Simulation summary

formula, symmetry, case, expt., theory, remark, result
luzonite-type Ga₀.₇₅Al₀.₂₅As, -, +2.4% biaxial strain parallel to (001), "Ga0.75Al0.25As (alloy, F-43m): band gap = 1.81 eV (film, 300 K, direct, reflectivity)", GW (G0W0 from PBE), -, theoretical minimum vertical band gap 1.166 eV
Al1 B1 Ga1 N3, P3m1, -, -, DFT (PBE), -, theoretical minimum vertical band gap 2.991 eV
Ag1 Cu2 Ni1, F-43m, 10 GPa, -, DFT (PBEsol), -, density of electronic states g(E) within roughly 0.2 eV on either side of the Fermi level 0.418 states/eV per atom; mean carrier speed at the Fermi energy 6.250 10⁵ m/s
ordered InAs₀.₅Sb₀.₅, P3m1, uniaxial [0001] strain of -1.5%, -, DFT (PBE), -, mean ε_trans 0.330 %
2H-SiC, P6₃mc, wurtzite input cell, band gap = 3.2 eV (2H), DFT (PBEsol), -, theoretical electronic band gap 2.12 eV
ordered In₀.₂₅Ga₀.₇₅Te, P3m1, +4.5% biaxial strain parallel to (0001), -, DFT-LDA, -, theoretical electronic band gap 0.00 eV
Ca1 Ga2, Imma, -, -, DFT (PBEsol), -, lattice parameter along the a axis 4.485 angstrom; b-axis lattice constant 7.269 angstrom
Bi3 Cl3 Sb4, C2/m, -, -, DFT (PBEsol), -, density of electronic states g(E) within roughly 0.2 eV on either side of the Fermi level 0.353 states/eV per atom
Al5 In1 Sb6, P31m, -, -, DFT (r2SCAN), without LO-TO splitting, top zone-centre optical mode 318 cm-1
Co3 S2 Sn2, R-3m, +1.5% biaxial strain parallel to (10-10), unstrained Co3 S2 Sn2 (R-3m): volume = 15.54 Å³/atom (diffraction), DFT (PBE), -, volume 16.1 Å3/atom
HfSe2, P42/nmc, -, HfSe2 (1T): band gap = 1.1 eV (indirect), DFT (PBE), doubtful: the gap is so narrow that the bands may be crossed or inverted, theoretical electronic band gap 0.13 eV
Ga1 N1, -, -, "highest zone-centre phonon = 692 cm⁻¹ (300 K, inelastic x-ray scattering)", DFT (PBE), without LO-TO splitting, top zone-centre optical mode 653 cm-1
Mo1 N3 Ti2, P-3m1, -, -, SevenNet-0 (machine-learned potential), -, volume 9.8 Å3/atom
Co4 Ru1 Si10, R-3m, uniaxial [0001] strain of +3%, -, GFN1-xTB (tight binding), -, volume 14.4 Å3/atom
ordered Rb₀.₅K₀.₅CaF₃, Fm-3m, uniaxial [001] strain of +2%, -, HSE06@PBE, -, theoretical minimum vertical band gap 8.483 eV
Ge4 Ni1 Pd2 Ru1, Pm, -, -, DFT (PBEsol), -, volume 14.8 Å3/atom
Mg2 Pd1 Zn1, P4/mmm, uniaxial [001] strain of +1%, -, PET-OMat-S (machine-learned potential), -, lowest optical phonon frequency at Γ (imaginary shown as negative) 97.27 cm-1
Al2 O6 Sc1 Y1, P-3m1, -, -, MACE-MPA-0 (machine-learned potential), -, lowest optical phonon frequency at Γ (imaginary shown as negative) 120.7 cm-1
rhombohedral KNbO3, R3m, -, -, MACE-MPA-0 (machine-learned potential), -, E − E(P4mm) -1.62 meV atom⁻¹
Ge5 Si5 Sn2, P3m1, -, -, DFT-LDA, doubtful: the gap is so narrow that the bands may be crossed or inverted, theoretical minimum vertical band gap 0.034 eV
Mo1 O4 Se1, P2/m, 7.5 GPa, -, optB88-vdW+U, -, density of electronic states g(E) within roughly 0.4 eV on either side of the Fermi level 0.125 states/eV per atom; maximum atom-resolved spin moment 1.693 Bohr magnetons
ordered InP₀.₂₅Sb₀.₇₅, Cm, -, -, PET-MAD-S 1.6 (machine-learned potential), -, formation enthalpy -0.24 eV atom⁻¹
2H-Ge, -, -, Ge (Fd-3m): volume = 22.63 Å³/atom (diffraction), PET-MAD-S 1.6 (machine-learned potential), -, volume 23.0 Å3/atom
Cu3 Hf1 Rb1 Se4, P-43m, -, -, DFT (PBE), doubtful: it includes the strain energy of another functional's geometry, formation enthalpy -0.59 eV atom⁻¹